Calculated properties

LaPt3Ge2 (P6/mmm) / r2SCAN meta-GGA / volume per atom 18.8 Å³/atom
Zr2AlN (P63/mmc) / r2SCAN+rVV10 / volume per atom 16.3 Å³/atom
Pd2GaBr7 (C2/m) / r2SCAN+rVV10 / volume per atom 30.3 Å³/atom
TlMnO3 (C2/m) / r2SCAN+U / volume per atom 15.9 Å³/atom
RbScS2 (R-3m) / r2SCAN meta-GGA / volume per atom 24.3 Å³/atom; vs lab value: volume = 23.98 Å³/atom (293 K, diffraction)
NiCo3O3F2 (P3m1) / r2SCAN+rVV10 / volume per atom 10.0 Å³/atom
TiTa2C2 (R-3m) / r2SCAN meta-GGA / volume per atom 12.4 Å³/atom
BiSeI (Pnma) / vdW-DF3-opt2 / volume per atom 32.5 Å³/atom; vs lab value: volume = 32.34 Å³/atom (293 K, diffraction)
perovskite HgMnO3 / DFT (PBE) / volume per atom 10.9 Å³/atom
HS3Cl3F2 (P1), spin-paired calculation / r2SCAN+D4 / volume per atom 22.4 Å³/atom
NaNiF2 (P4/mmm) / r2SCAN meta-GGA / volume per atom 11.8 Å³/atom
Ba2NiCoO5 (I41md) / r2SCAN meta-GGA / volume per atom 15.7 Å³/atom
U8O19 (P63/mcm) / r2SCAN+U / volume per atom 15.2 Å³/atom
CNSeI (Pnma) / r2SCAN+D4 / volume per atom 26.4 Å³/atom
Ca2PtSi (Amm2) / DFT (PBE) / volume per atom 24.7 Å³/atom
TlS (Pnma) / r2SCAN+rVV10 / volume per atom 28.7 Å³/atom; vs lab value: TlS (I4/mcm): volume = 25.76 Å³/atom (diffraction)
SrMnTc2O6 (Pc) / r2SCAN+U / volume per atom 11.7 Å³/atom
FeClF2 (P42/mnm) / r2SCAN meta-GGA / volume per atom 15.1 Å³/atom
NbNiAl (F-43m) / DFT (PBE) / volume per atom 16.1 Å³/atom
CaCoTc2O6 (R3) / r2SCAN+U / volume per atom 11.7 Å³/atom
ilmenite-type LiAsO3 (R-3) / r2SCAN+rVV10 / volume per atom 9.3 Å³/atom; vs lab value: volume = 9.48 Å³/atom (diffraction)
NaBiTc2O6 (Pmc21) / r2SCAN meta-GGA / volume per atom 11.9 Å³/atom
KNiCoF6 (Pmmm) / r2SCAN+U / volume per atom 13.4 Å³/atom
Hg2TiSe2 (P-3m1) / r2SCAN+rVV10 / volume per atom 24.2 Å³/atom
Ti5Be2B4 (Imm2) / r2SCAN meta-GGA / volume per atom 10.9 Å³/atom
KZnMoF6 (P4/nmm) / r2SCAN meta-GGA / volume per atom 15.2 Å³/atom
Ni2Si (C2/m) / r2SCAN meta-GGA / volume per atom 10.7 Å³/atom; vs lab value: Ni2Si (P63/mmc): volume = 10.22 Å³/atom (diffraction)
Na5Ni2F12 (C2) / r2SCAN+U / volume per atom 12.7 Å³/atom
Yb(NO2)2Cl (Pc) / r2SCAN meta-GGA / volume per atom 17.9 Å³/atom
Ni7O8 (Fm-3m) / r2SCAN meta-GGA / volume per atom 9.4 Å³/atom
LuBiSe3 (Cmc21) / r2SCAN+rVV10 / volume per atom 27.8 Å³/atom
Ac2NiTcO6 (P21/c) / r2SCAN+U / volume per atom 13.0 Å³/atom